Simulation summary

Crystal & Symmetry & Case & Method & Remark & Result & experimental value \\
\hline
Pt2NbSe4STe & Cm & - & DFT-PBEsol & - & electronic density of states near the Fermi level (within about 0.2 eV) 0.425 states/eV per atom & - \\
ZnBaSb2 & P4/nmm & biaxially strained by +0.8% in the (001) plane & rev-vdW-DF2 & - & electronic density of states near the Fermi level (within about 0.2 eV) 0.162 states/eV per atom; E_strain 1.005 meV/atom; average in-plane stress (tensile positive) 0.627 GPa & - \\
LaPdAuSn2 & P4/nmm & +1.5% uniaxial strain along [110], other dimensions held & DFT-r2SCAN & - & electronic density of states near the Fermi level (within about 0.2 eV) 0.398 states/eV per atom; E_strain 1.880 meV/atom; uniaxial stress σ (positive in tension) 1.742 GPa & - \\
In12Ni3CuNb8 & R-3m & - & BEEF-vdW & - & electronic density of states near the Fermi level (within about 0.4 eV) 0.584 states/eV per atom & - \\
Sn4InAg2Au & P-3m1 & - & DFT-r2SCAN & - & D_calc 8.514 g/cm³; average nearest-neighbor distance 2.836 Å; lattice constant a 4.484 Å; unit-cell parameter c 11.23 Å; mean distance between the silver site and the 8 closest atoms 2.893 Å & - \\
IrRuMoO6 & P3m1 & biaxially strained by -1.2% in the (0001) plane & DFT-r2SCAN & - & net magnetic moment μ 0.22 μB per atom & - \\
mercury telluride (HgTe) & P63/mmc & 2 GPa & DFT-PBEsol & - & atomic volume 32.0 A^3/atom & HgTe (F-43m) at ambient pressure: volume 33.50 Å³/atom (diffraction) \\
VWNb2O8 & Cmmm & - & PBEsol+SOC & not the ground state & computed band gap 0.00 eV & - \\
Y2Ti6N & P-3m1 & 1.5 GPa & DFT-HSE06 & - & computed band gap 0.00 eV & - \\
magnesium hexafluorostannate (MgSnF6) & P4/mmm & P4/mmm atomic arrangement with 33% mixed pairs & DFT (LDA) & - & computed band gap 0.00 eV & - \\
Fe9PdPt2 & P4/mmm & uniaxial strain ∥ [001]: -1.5%, transverse dimensions constant & DFT-r2SCAN & - & electronic density of states near the Fermi level (within about 0.4 eV) 0.845 states/eV per atom; spin polarisation in the vicinity of the Fermi level -68.36 %; largest local spin magnetic moment μ_spin 2.962 μ_B & - \\
ordered Hf0.5Ti0.5O2 & Cmmm & - & WC & - & computed band gap 2.13 eV & Hf0.5Ti0.5O2 (orthorhombic, Pbcn): optical gap 3.42 eV (film, as deposited, indirect allowed transition, XPS Hf:Ti 0.48:0.52, optical absorption) \\